Simulation summary

RPBE gives spinel LiO4Ti2 (-0.75% biaxial strain in the (001) plane) an atomic volume of 11 A^3/atom. As measured, unstrained LiO4Ti2 (Fd-3m) has a volume of 10.55 Å³/atom (diffraction).
r2SCAN gives AgB2C2Li (space group P-3m1, no. 164) a heat of formation of -0.1 eV per atom.
r2SCAN predicts that Ag3CuIn8 (space group C222, no. 21) has a largest Cu–ligand distance in the first coordination shell of 2.897 Å.
PET-OMat-S (machine-learned potential) gives EuO2Sr (space group Pm, no. 6) an atomic volume of 17 A^3/atom.
r2SCAN predicts that ordered Hf0.25Zr0.25Ti0.5N (space group Cccm, no. 66) has a calculated band-gap energy of 0.0 eV.
PBEsol predicts that Cd5Ga3 (space group R-3m, no. 166) (remark: doubtful) has a unit-cell parameter c of 13.90 Å.
PBE predicts that ordered Sn0.5Ge0.25Si0.25O2 (space group Pm, no. 6) has an electron effective mass m* of 0.22 m_0.
HSE03 gives Bi2CdS4 (space group I-42d, no. 122) a calculated band-gap energy of 1.4 eV.
SevenNet-0 (machine-learned potential) gives WSnGe2O8 (space group P2/m) (remark: without LO-TO splitting) a maximum zone-center phonon frequency (no LO-TO splitting) of 758 cm-1.
r2SCAN predicts that HfSi5C6 (space group P3m1) has an electron effective mass m* of 0.93 m_0.
PBE predicts that Ag (elemental silver) has a c44 of 41.25 GPa. Measurements on it find a C44 of 45.3 GPa (single crystal, 298 K).
PBEsol gives ordered CuIn0.5Al0.5O2 (space group P-3m1, no. 164) (remark: doubtful) a harmonic average of the effective mass of holes over crystal directions of 3.291 m_0.